Q: What does TM give for Nb2ReTe6 (C2/m)?
A: The average DOS within approximately ±0.2 eV of the Fermi level is 0.388 states/eV per atom.

Q: What does rMS-RPBEl give for Pb₂SnS₃ (Pmmn, no. 59)?
A: The theoretical energy gap is 0.80 eV.

Task: estimate the HSE12s result for CaNiO₃ (Pm3̄m, no. 221).
Answer: theoretical energy gap 0.00 eV

Task: estimate the DFT-HSE06 result for BaAl₂TiO₆ (R3̄, no. 148).
Answer: theoretical energy gap 5.04 eV

Q: What does DFT-r2SCAN give for Mn₃FeB₃C (Pm, no. 6)?
A: The average DOS within approximately ±0.2 eV of the Fermi level is 0.444 states/eV per atom, the spin polarisation near the Fermi level is -7.33 % and the largest local spin magnetic moment μ_spin is 2.453 Bohr magnetons.

Q: What does DFT-r2SCAN give for Ru5Co2 (C2/m) (spins parallel)?
A: The net spin moment is 0.59 Bohr magnetons per atom.

Q: What does DFT-PBEsol give for Ta3CaN (Cmcm) (remark: without LO-TO splitting)?
A: The top zone-centre optical mode is 722 cm^-1.

Task: estimate the DFT-r2SCAN result for CuAuBi₂Te₆ (Cm, no. 8) (uniaxially strained by +2.4% along [001]).
Answer: ΔE vs. the undeformed cell 2.855 meV/atom and stress along the uniaxial loading direction (positive for tension) 1.107 GPa

Task: estimate the HSE06+D3(BJ) result for C20H10Cl8O4 (P-1).
Answer: theoretical energy gap 3.13 eV

Q: What does DFT-HSE06 give for BaSrCl₄ (P4/mmm, no. 123)?
A: The theoretical energy gap is 6.45 eV.

Q: What does TM give for Hf₂Rh₃ (I4/mmm, no. 139)?
A: The average DOS within approximately ±0.2 eV of the Fermi level is 0.597 states/eV per atom.

Q: What does DFT-PBEsol give for TaMo₃ (Immm, no. 71) (uniaxially strained by -1% along [001])?
A: The mean atomic volume is 15.8 Å3/atom.

Task: estimate the DFT-r2SCAN result for SrPdAs (P6̄m2, no. 187).
Answer: theoretical energy gap 0.00 eV

Task: estimate the RS-DDH result for rock-salt YN (Fm3̄m, no. 225) (-0.5% (111) biaxial strain).
Answer: theoretical direct band gap 1.261 eV
As measured, unstrained YN (Fm-3m) has a smallest direct gap of 1.45 eV (powder, optical absorption edge).

Task: estimate the TASK result for LuScCu₂O₂Se₂ (P4mm, no. 99) (uniaxially strained by -4.5% along [110]).
Answer: conduction-band effective mass 1.08 m_0

Q: What does PET-OMAD-S (machine-learned potential) give for Ta₂MoSi₅C₈ (R3m, no. 160)?
A: The B0 is 206 GPa.